DFT results

monoclinic B2CuO5Ra [C2], Cu_i (q = 0) center, 27-atom cell / r²SCAN+rVV10 / largest spin moment on one atom: 0.655 μB
CsCdVCl6 [P312] / DFT-PBEsol / largest spin moment on one atom: 1.767 μB
cubic CrF6La [Fm-3m] / DFT-r2SCAN / largest spin moment on one atom: 2.548 μB
hexagonal La2O3 [P-3m1], Ge substituting for O (6-fold site), 1 in 18 / DFT-r2SCAN (remark: doubtful: two programs disagree under PBEsol) / largest spin moment on one atom: 0.657 μB
monoclinic potassium germyl (KGeH3) [P21/m], Sb_Ge center, 1 in 6 / DFT-r2SCAN / largest spin moment on one atom: 0.198 μB
cubic CrH6Rb3 [Fm-3m] / HLE17 / largest spin moment on one atom: 3.245 μB
(11-20) trigonal MnO6PbTe surface [P312], 10.2 Å film / HLE16 (remark: not the ground state) / largest spin moment on one atom: 3.403 μB
(11-20) rhombohedral CuF6Ni surface [R-3], 12.2 Å film / DFT-HSE06 (remark: doubtful) / largest spin moment on one atom: 2.180 μB
PtFeO2, (11-20) film, about 8 Å thick (on the ordered crystal's own axes), with Co for the outermost Fe / DFT-r2SCAN / largest spin moment on one atom: 3.755 μB
ScGe2TaO8 [I-4m2], neutral H interstitial, 24-atom cell / B1WC (remark: doubtful: differences from other cells or methods may come from unequal k-meshes, smearings or other settings) / largest spin moment on one atom: 0.691 μB
BaLaNiRuO6 [I-4], (100) surface, 5.5 Å film / DFT-HSE06 (remark: doubtful: the run may have ended in a false, metastable or unconverged electronic or spin state) / largest spin moment on one atom: 1.655 μB
rhombohedral O4PuSr [R-3m] / PBEsol+U / largest spin moment on one atom: 2.534 μB
rhombohedral GaInMn2O6 [R3] / r²SCAN+rVV10 / largest spin moment on one atom: 4.097 μB
(11-20) trigonal F6Rb2Rh surface [P-3m1], 11.8 Å film / DFT-r2SCAN / largest spin moment on one atom: 0.680 μB
monoclinic lithium hydrogen selenide (LiHSe) [Cc], As_Se center, 1 in 24 / HISS (remark: doubtful: the result may have an error that comes from the set-up or the analysis) / largest spin moment on one atom: 0.102 μB
(010) double perovskite La2NiO6Pt surface, 8.5 Å film / HSE12s / largest spin moment on one atom: 1.736 μB
Li9MgCo2O3 [P-3m1] / DFT-PBEsol / largest spin moment on one atom: 1.735 μB
cubic Ni2O4Sn [Fd-3m] / DFT-HSE06 / largest spin moment on one atom: 1.713 μB
orthorhombic Se5V [Cmcm], sheet, 1 layer / HSE12s / largest spin moment on one atom: 1.563 μB
TlCrVI6 [P312], (11-20) surface, 10.6 Å film / DFT-PBEsol / largest spin moment on one atom: 3.421 μB
monoclinic ReS9TeW4 [Cm] / HSEsol / largest spin moment on one atom: 0.735 μB
monoclinic H3ILiN [P21], Va_H (q = 0) center (site 1 of 3), 24-atom cell / DFT (LDA) (remark: doubtful: differences from other cells or methods may come from unequal k-meshes, smearings or other settings) / largest spin moment on one atom: 0.735 μB
triclinic Ba2LaO6Ru [P-1] / HISS (remark: not the ground state; doubtful: differences from other cells or methods may come from unequal k-meshes, smearings or other settings) / largest spin moment on one atom: 2.016 μB [experiment: ordered moment = 1.96 μB (powder, for Ru, neutron diffraction)]
(110) β-nickel pyrophosphate surface, 5.0 Å film / DFT-PBEsol (remark: not the ground state) / largest spin moment on one atom: 1.562 μB
(001) PbFCl-type FNdS surface, 20.4 Å film / DFT-PBEsol / largest spin moment on one atom: 3.002 μB
monoclinic Mg5O6V [C2/m] / DFT-PBEsol / largest spin moment on one atom: 2.287 μB
(0001) hexagonal MnNi3 surface [P63/mmc], 6.1 Å film / DFT-HSE06 / largest spin moment on one atom: 4.150 μB
rhombohedral AlCrIn2O6 [R3] / AM05 / largest spin moment on one atom: 2.767 μB
magnetite (iron(II,III) oxide) / DFT-HSE06 / largest spin moment on one atom: 4.148 μB [experiment: ordered moment = 3.82 μB (for Fe, A site, polarized neutron diffraction)]
L12 CrPt3 [Pm-3m], Mg substituting for Cr, 1 in 8 / DFT-HSE06 / largest spin moment on one atom: 3.451 μB
(11-20) rhombohedral Cl6MnSnTl2 surface [R-3], 7.4 Å film / r²SCAN+rVV10 (remark: not the ground state; doubtful: the result may have an error that comes from the set-up or the analysis) / largest spin moment on one atom: 4.402 μB
monoclinic Pt4S3Se7V [Cm], sheet, 1 layer / rVV10 / largest spin moment on one atom: 1.163 μB